DFT results

* VTi₃C₃N (R3m), (11-20) surface plane, 7.5 Å thick film: HSE06 WF 3.82 eV
* W2Mo8AlNi (P-1): HISS calculated electronic band gap 0.00 eV
* magnesium zinc oxide (Mg₂Zn₅O₇) (Cm): HISS calculated widest DOS gap near the Fermi level EF 3.951 eV, calculated energy separation between the highest filled and lowest empty states 3.951 eV
* VCoPtPd (I-4m2), (100) surface, 7.5 Å film: GGA-PBEsol (remark: doubtful) WF 4.81 eV
* GeSeTe (C2/m): r2SCAN+D3(BJ) unit-cell edge length a 14.48 Å, lattice parameter b 3.735 Å, cell length c 6.501 Å, mass per unit volume 5.291 g cm⁻³, mean distance to the closest neighbouring atom 2.476 Å, β angle of the conventional unit cell 94.24 deg [experiment: GeSeTe (β): density 5.2 g/cm³ (phase obtained by shock compression)]
* Mg3Y3Ir2Au (P-62m), (10-10) surface, 12.7 Å film: MACE-MPA-0 (machine-learned potential) specific surface energy 1.11 J m-2
* Hg3Zn5S8 (Pm), In substituting for Zn (site 4 of 5), 1 in 10: HSE06 calculated widest DOS gap near the Fermi level EF 1.456 eV, calculated energy separation between the highest filled and lowest empty states 0.000 eV
* Ga2SeS (Pm): LDA mh* (harmonic average over directions) 0.304 m_e
* Ge₂Si₁₃C (Cm), arsenic on the silicon site (AsSi) (site 13 of 13), substituted fraction x = 1/39: GGA-PBEsol substitution energy 0.07 eV
* A15 Nb3Pb (Pm-3n): GGA-PBEsol volume per atom 18.6 Å3/atom [experiment: volume 18.96 Å³/atom (diffraction)]
* Hf2Co2Zn (Immm), (100) surface, 8.0 Å film: LDA density of states N(E) averaged over approximately EF ± 0.2 eV 0.761 states/eV per atom
* iron hafnium fluoride (FeHfF₆) (Fm-3m), indium on the hafnium site (InHf), substituted fraction x = 1/4: r²SCAN unit-cell edge length a 8.054 Å, average bond length at the dopant site (6 nearest neighbors) 2.085 Å, per-atom volume change ΔV/V0 -0.497 %